First-principles data

Within DFT (PBEsol), CaMnSb₂ [P4/nmm, tetragonal] (+3% biaxial strain in the (001) plane) is found to have a cell volume per atom of 24.7 Å3/atom.
beta-TaNO [P21/c] (at 5 GPa) was studied in DFT (PBEsol), where its cell volume per atom equals 10.4 Å3/atom. Experiment gives TaNO (P21/c) at ambient pressure a volume of 10.66 Å³/atom (diffraction).
MnPbTeO₆ [P312, trigonal] was studied in DFT (PBEsol) (remark: not the ground state), where its cell volume per atom equals 13.5 Å3/atom.
Within DFT (r2SCAN), Mg₂PbH₆ [P3̄1m, trigonal] is found to have a cell volume per atom of 12.5 Å3/atom.